Computed values

At the GGA-PBE level, Mg3Al2N4 [C2/c] (+1.5% uniaxial strain along [001]) shows a theoretical band gap of 2.59 eV.

At the HSE level, a freestanding sheet of SnTiHf2S8 (+1.6% biaxial strain in its plane) shows a theoretical band gap of 1.48 eV.

At the r²SCAN+SOC level, TiSF2 [P4/mmm] shows a theoretical band gap of 0.29 eV.

At the rSCAN level, ordered Ge0.125Si0.875 [Pm] (+2.4% uniaxial strain along [001], other dimensions held) shows a theoretical band gap of 0.32 eV.

At the r²SCAN+D3(BJ) level, α-quartz SiO2 [P3221] (-3% uniaxial strain along [1-100]) shows a theoretical band gap of 6.60 eV. In experiments on unstrained SiO2 (quartz, P3121), the band gap is 9.0 eV (approximate).

According to LDA, Cu3Au-type Ni3Pt has a theoretical band gap of 0.00 eV.

According to HSE06@PBE, matlockite (PbFCl) [P4/nmm] (-3% biaxial strain in the (001) plane) has a theoretical band gap of 4.33 eV. Experimentally, unstrained PbFCl (P4/nmm) has an optical gap of 4.59 eV (single crystal, transmission edge).

According to GGA-PBE, B2 HgMn (+3% biaxial strain in the (111) plane, other dimensions held) has a theoretical band gap of 0.00 eV. Measurements on unstrained HgMn (Pm-3m) find a band gap of 0 eV (metallic, no gap).

At the GGA-PBEsol level, MnNiP [P-62m] (+3% biaxial strain in the (0001) plane) shows a theoretical band gap of 0.00 eV.

According to HSE06@PBE, a freestanding sheet of BiSb5Te9 (+0.5% uniaxial strain along a shortest lattice vector) has a theoretical band gap of 1.04 eV.

At the LDA level, ordered Hf0.5Zr0.5O2 [Pc] (-0.8% biaxial strain in the (001) plane) shows a theoretical band gap of 3.93 eV.

At the PBE0@PBE level, MgNaAs [P4/nmm] (+2.4% biaxial strain in the (001) plane, other dimensions held) shows a theoretical band gap of 2.11 eV.

At the GW (G0W0 from PBE) level, Ta2ScYO8 [P2] (+1.5% biaxial strain in the (001) plane) (remark: doubtful: the k-points may have missed a band edge, or a crossing of bands) shows a theoretical band gap of 5.92 eV.

According to HSE06@PBE, Hf2SnSrO6 [P4/mmm] (at 4 GPa) has a theoretical band gap of 4.25 eV.

At the LAK level, Al6P4SbAs [Pm] shows a theoretical band gap of 1.21 eV.

According to GLLB-SC, PbCs2O3 [Cmcm] (+3% biaxial strain in the (001) plane) has a theoretical band gap of 3.32 eV.